r2SCAN+rVV10, from the optical spectrum predicts that the Cu-Ni-Sn compound Cu₂NiSn (F-43m) has a plasma energy of the free electrons of 7.66 eV.
r²SCAN gives RbSiH3 (R3m) a density of 1.87 g/cm³, an energy above competing phases of 64 meV/atom and a cohesive energy of 2.65 eV/atom.
BSE on r2SCAN predicts that scheelite-type rubidium periodate has a linear dichroism of the O K edge of 0.366 Mb and a depth of the O K edge's first peak under the conduction band by the Bethe-Salpeter equation of 3.8 eV.
r2SCAN+rVV10 predicts that ZnBe₂I₄Cl₂ (Ibam) has a density of 3.72 g/cm³, an energy above competing phases of 40 meV/atom and a cohesive energy of 2.96 eV/atom.
r2SCAN+D4 gives diamminecadmium chloride (C2/m) a magnetic moment of 0.00 μB per atom.
r2SCAN+U predicts that the calcium copper iron oxide Ca₂CuFeO₆ (R-3) has a formation energy of -1.91 eV per atom.
vdW-DF-cx predicts that K₂BaGe₂Te₂O₁₂ (P-3) has a magnetic moment of 0.00 μB per atom.
PBEsol, fully quasi-harmonic predicts that the Ga-Al compound GaAl₃ (Pm-3m) has a mean linear thermal expansion at 300 K in the full quasi-harmonic approximation by PBEsol of 28.8 10⁻⁶/K.
HSE06 gives the bismuth beryllium oxide Bi₂Be₂O₅ (C2/c) a theoretical least direct gap of 3.77 eV.
r2SCAN+rVV10 predicts that Cs₂BH₄ (P3m1) has a magnetic moment of 0.00 μB per atom.
optB86b-vdW gives zirconium pentatelluride (Cmcm) a magnetic moment of 0.00 μB per atom.
GW (G0W0 from r2SCAN) gives the zirconium rhodium phosphide ZrRhP (F-43m) a theoretical band gap of 1.86 eV.
PBEsol predicts that the Pt-Be compound PtBe₂ (I4/mmm) has a density of 11.46 g/cm³ and a states at Fermi level of 0.44 per eV per atom.
When CuAl2 (I4/mcm) is measured, the superconducting temperature is 1 K. isotropic Eliashberg theory in PBEsol gives khatyrkite (copper dialuminide) a superconducting temperature by isotropic Eliashberg theory of 0.2 K.
r2SCAN+rVV10 predicts that zinc phosphorus triselenide (C2/m) (remark: without LO-TO splitting) has a highest zone-center phonon of 483 cm⁻¹.
r²SCAN predicts that the Li-Ir-Pd compound Li₂IrPd (R-3m) has a density of 9.70 g/cm³, an energy above competing phases of 26 meV/atom, a cohesive energy of 3.92 eV/atom and a states at Fermi level of 0.51 per eV per atom.
r²SCAN gives hexagonal cobalt(II) oxide a lead of parallel spins over the best other order of -85.4 meV per magnetic atom.
r2SCAN+rVV10 gives strontium zinc oxysulfide (P6₃mc) a volume of 18.9 Å³ per atom.
a switching path (energies and Berry phases in r2SCAN+rVV10) gives PbO (Pmn21) an ideal switching field of 1.1 MV/cm.
r2SCAN+rVV10 gives the lithium beryllium phosphide LiBeP (P4/nmm) (species: O2) an energy given off on taking up O2 of 10.55 eV per molecule and a mass that the first step takes up as O2 of 34.1 %.
Measurements on RbN3 (I4/mcm) find a density of 2.79 g/cm³. r2SCAN+rVV10 predicts that α-rubidium azide (I4/mcm) has a density of 2.95 g/cm³, an energy above competing phases of -43 meV/atom and a cohesive energy of 4.04 eV/atom.
r²SCAN predicts that In₃BS₃ (P2₁/m) has a density of 3.98 g/cm³, an energy above competing phases of 214 meV/atom and a cohesive energy of 3.58 eV/atom.
As measured, KBiSe2 (R-3m) has an optical gap of 1.09 eV (at room temperature, by diffuse reflectance, on a powder). HSE06 predicts that the potassium bismuth selenide KBiSe₂ (Fdd2) has a theoretical band gap of 2.12 eV.
HSE06 predicts that Zn₂(HPO₃)₂·5H₂O (P-1) has a theoretical band gap of 7.07 eV.